Simulation summary

alpha-cristobalite SiO2 (P41212) by PBEsol => calculated smallest direct gap 5.511 eV [experiment: SiO2 (P42/mnm): optical gap 8.75 eV (single crystal, 290 K, optical absorption threshold)]
PdSeS (Pca21, orthorhombic), (100) face, 11.7 Å thick film by PBE => calculated smallest direct gap 0.653 eV [experiment: bulk PdSeS (alloy, Pbca): band gap 0.65 eV]
SnGeSTe (R3m, rhombohedral) by HSE06 (remark: doubtful: the step to a band edge, which was taken from another method's bands, may not hold here) => calculated smallest direct gap 0.264 eV
ordered Mg0.5Zn0.5O, (001) thin film, ≈11-Å-thick layer by WC => calculated smallest direct gap 2.844 eV
ordered GaTe0.25Se0.75 (P2/m, monoclinic) by HSEsol => calculated smallest direct gap 1.239 eV
Hf2ZrSe6 (C2/m, monoclinic), nanosheet, 1 layer thick by PBE0@PBE => calculated smallest direct gap 2.131 eV
ordered MoS0.5Se1.5 (P2/m, monoclinic) by PBE+D3(BJ) => calculated smallest direct gap 1.106 eV
Pb3S2Se (Imm2), (100) surface, 8.6 Å film by HSE06@PBE => calculated smallest direct gap 1.831 eV